- orthorhombic sodium tantalum tungsten oxide NaTaWO6 (Pnma, No. 62): r²SCANh computed lowest direct bandgap 4.42 eV, bandgap calculated with spin–orbit coupling (SOC) 4.38 eV, mass per unit volume 5.80 g/cm^3, energy above the convex hull of competing phases 29 meV per atom
- triclinic F7IrTe (P-1, No. 2): r²SCAN+rVV10 computed lowest direct bandgap 1.98 eV
- orthorhombic BaO4S (Pnma, No. 62): HSE06 computed lowest direct bandgap 8.18 eV, bandgap calculated with spin–orbit coupling (SOC) 8.13 eV
- La2CuTiO6 (I-4m2): HSE06 computed lowest direct bandgap 1.89 eV, mass per unit volume 6.16 g/cm^3, energy above the convex hull of competing phases 109 meV per atom
- orthorhombic S6Sb2Si (Fdd2, No. 43): r²SCAN+rVV10 computed lowest direct bandgap 2.51 eV
- tetragonal nickel zirconium oxide Ni2ZrO4 (P-4m2, No. 115): r²SCAN+U computed lowest direct bandgap 2.62 eV
- Mn2TiO4 (P-3m1): r²SCAN+U computed lowest direct bandgap 3.00 eV
- monoclinic cobalt gallium niobium sulfide CoGaNbS4 (Pm, No. 6): r²SCAN+rVV10 computed lowest direct bandgap 1.11 eV
- monoclinic tungsten oxide WO2 (P21/c, No. 14): r²SCAN+U computed lowest direct bandgap 0.90 eV
- monoclinic bismuth vanadium oxide BiVO3 (P21/c, No. 14): r²SCAN+U computed lowest direct bandgap 1.34 eV
- beta-O3Te: r²SCANh computed lowest direct bandgap 2.93 eV, bandgap calculated with spin–orbit coupling (SOC) 2.91 eV, mass per unit volume 6.41 g/cm^3, energy above the convex hull of competing phases -55 meV per atom [expt.: band gap 3.1 eV (reanalysis of a published diffuse reflectance spectrum), density 5.08 g/cm³ (288 to 298 K)]
- Mg10Si3O14F4 (Pnnm): HSE06 computed lowest direct bandgap 6.99 eV
- monoclinic F2HO4PZr (P2, No. 3): HSE06 computed lowest direct bandgap 6.36 eV
- ZnV3O6 (Pc): r²SCAN+U computed lowest direct bandgap 0.64 eV
- Li4NbO5 (P-1): HSE06 computed lowest direct bandgap 2.06 eV, mass per unit volume 3.56 g/cm^3, energy above the convex hull of competing phases 125 meV per atom
- Li3MoO5 (R-3m): HSE06 computed lowest direct bandgap 3.53 eV